DFT results

tetragonal intermetallic Eu2CoAu8 (P4/mmm) was studied in PBE+U, where its theoretical gap between filled and empty bands at the mesh's k-points, which can be wider than the band gap (0 if under 0.1 eV) equals 0.00 eV.
Within r²SCAN+rVV10, orthorhombic PbSrHfSnO6 (Pmmm) (at the lattice parameters of BaSrHfSnO6) (remark: doubtful) is found to have a mean electron effective mass of 0.53 m_e.
Within GFN1-xTB (tight binding), orthorhombic tin silicide (SnSi11) (C222) (at p = 12 GPa) is found to have a theoretical band gap of 0.00 eV.
Within LDA, tetragonal intermetallic NiRhAl2 (P4/mmm) is found to have a density of states within about 0.2 eV of the Fermi level of 0.402 states/eV per atom and a mean Fermi velocity of 4.928 10⁵ m/s.
orthorhombic CdHgSeTe (Pmm2) (shear strain of +1.8% between the [001] and [010] directions) was studied in r²SCAN, where its energy relative to the unstrained cell equals 0.614 meV/atom and its shear stress equals 0.346 GPa.
Within r²SCAN, tetragonal intermetallic RuFe2Pt (P4/mmm) (remark: doubtful: it includes the strain energy of another functional's geometry) is found to have a formation energy of -0.09 eV/atom.
Within GGA-PBE, cubic platinum palladium silicide (PtPdSi) (F-43m) is found to have a density of states within about 0.2 eV of the Fermi level of 0.475 states/eV per atom and a mean Fermi velocity of 6.219 10⁵ m/s.
rhombohedral SnSiMoO6 (R3) was studied in rev-vdW-DF2, where its volume equals 11.4 Å³/atom.
Experimentally, unstrained CdS (sphalerite, F-43m) has a band gap of 2.42 eV (298 K). Within GGA-PBEsol, zinc-blende cadmium sulphide (F-43m) (+1% (001) biaxial strain) is found to have a theoretical band gap of 0.84 eV.
monoclinic Ga4In2N3Sb3 (Cm) was studied in GGA-PBEsol (remark: doubtful), where its density of states within about 0.4 eV of the Fermi level equals 0.257 states/eV per atom.
Within HSE06, orthorhombic Ge2TeSe (Pmc21) (+2.4% biaxial strain parallel to (001), zero out-of-plane strain) is found to have a theoretical band gap of 1.12 eV.
Within GGA-PBEsol, tetragonal hafnium tantalum silicide (HfTaSi2) (P4/mmm) is found to have a formation energy of -0.33 eV/atom.
Within GGA-PBEsol, tetragonal barium strontium zirconium oxide (BaSrZr2O6) (P4/mmm) is found to have a volume of 14.3 Å³/atom.
Within GGA-PBE, rhombohedral Li2NbSbSe6 (R-3) is found to have a volume of 23.7 Å³/atom.
Measurements on La2O3 (C-form, Ia-3) find an optical gap of 5.6 eV (film, onset of strong absorption, UV absorption edge). Within GW (G₀W₀@PBE), hexagonal lanthana (P-3m1) (+1% strain applied along the [11-20] axis) is found to have a theoretical smallest direct gap of 5.274 eV.
ilmenite-type zinc metagermanate (R-3) (uniaxial [1-100] strain of +2%, laterally clamped) was studied in rigid-ion Morse (force field), where its energy relative to the unstrained cell equals 4.492 meV/atom and its uniaxial stress, positive in tension equals 7.231 GPa.
Within LDA, Sc2CuS3Se (P-6m2) (-1.5% uniaxial strain along [11-20]) is found to have a volume of 20.0 Å³/atom.
Within r²SCAN, triclinic Cs2Li2SiO4 (P-1) (-1.2% (100) biaxial strain) is found to have a theoretical smallest direct gap of 4.660 eV.
tetragonal Cs2K3AgO2Te (P-4m2) was studied in r²SCAN, where its volume equals 34.2 Å³/atom.
Within LAK, tetragonal manganese tin oxide (Mn3SnO) (P-4m2) (remark: doubtful: it includes the strain energy of another functional's geometry) is found to have a formation energy of -0.61 eV/atom.
rhombohedral Sn5SSe4 (R-3m) was studied in PET-OMat-S (machine-learned potential), where its lowest optical phonon at the zone centre (negative if imaginary) equals -39.08 cm⁻¹.
Within LDA, rhombohedral magnesium cadmium zinc oxide (Mg2CdZn2O5) (R3m) (remark: doubtful: it includes the strain energy of another functional's geometry) is found to have a formation energy of -1.92 eV/atom.
Zr3Si3N8 (P-6) was studied in r²SCAN, where its theoretical smallest direct gap equals 2.547 eV.
Pr2Fe3B4C2 (C2/c) was studied in GGA-PBE, where its volume equals 10.9 Å³/atom.
When unstrained SiC (3-layer polytype, F-43m) is measured, the highest zone-centre phonon is 795 cm⁻¹ (Raman). 2H-silicon carbide (-0.75% (0001) biaxial strain) was studied in GFN1-xTB (tight binding) (remark: without LO-TO splitting), where its highest zone-center phonon frequency equals 717 cm-1.
trigonal Zn8S3Se3Te2 (P3m1) was studied in PBE+D3, where its formation energy equals -0.59 eV/atom.
Within GGA-PBEsol, LiCuBr2 (P4/mmm) is found to have a volume of 18.8 Å³/atom.
L12 TiPt3 (+1% biaxial strain parallel to (110), zero out-of-plane strain) was studied in GGA-PBE, where its mean Fermi velocity equals 2.726 10⁵ m/s, its energy relative to the unstrained cell equals 5.641 meV/atom and its mean in-plane stress, positive in tension equals 5.599 GPa.
monoclinic gallium aluminum antimonide (GaAlSb2) (Cm) (Cm ordering, 39% unlike pairs) was studied in GGA-PBE, where its formation energy equals -0.16 eV/atom.
Within GGA-PBE, rhombohedral Mg2TiGeO6 (R3) (+1% (0001) biaxial strain) is found to have an energy relative to the unstrained cell of 2.302 meV/atom and a mean in-plane stress, positive in tension of 3.862 GPa.
orthorhombic intermetallic PdAuSn8 (C222) was studied in PET-MAD-S 1.6 (machine-learned potential), where its lowest optical phonon at the zone centre (negative if imaginary) equals 42.58 cm⁻¹.
Within GGA-PBE, GeBiSbTe4 (P2) (+2.4% biaxial strain in the (001) plane, other dimensions held) is found to have an energy relative to the unstrained cell of 6.274 meV/atom and a mean in-plane stress, positive in tension of 1.221 GPa.